PBEsol predicts that CdSeTe3Zn3 in P3m1 (remark: doubtful: the gap is so narrow that the bands may be inverted) has a hole mass (harmonic mean over directions) of 0.177 m_e.
PBEsol gives the Mn-Fe-Ni compound MnFeNi2 in I-4m2 a net magnetic moment of 1.83 μB per atom.
PBEsol predicts that the Fe-Pd-Ni compound Fe2PdNi in P3m1 has a lattice constant a of 2.583 Å, a lattice constant c of 8.388 Å, a density of 9.483 g/cm³, a mean distance to the nearest neighbour of 2.511 Å, a shortest distance from Pd to its first shell of neighbours of 2.583 Å and a longest distance from Pd to its first shell of neighbours of 2.645 Å.
PW91 predicts that GePt2Si in P4/mmm has a calculated band gap of 0.00 eV.
MACE-MPA-0 (machine-learned potential) predicts that CN2Nb3 in R32 has a formation energy of -0.73 eV per atom.
GLLB-SC gives zinc-blende InP in F-43m a calculated band gap of 1.17 eV. In the lab, InP (F-43m) shows a band gap of 1.35 eV (cubic (-43m)).
PBEsol+D3(BJ) predicts that ZnTe in F-43m (-3% biaxial strain in the (110) plane) has a volume of 25.8 Å³ per atom. As measured, unstrained ZnTe (F-43m) has a volume of 28.22 Å³/atom (diffraction).
HSE06 gives Pb2HfTiO6 in Pmm2 (+1% biaxial strain in the (001) plane, other dimensions held) a calculated band gap of 3.63 eV.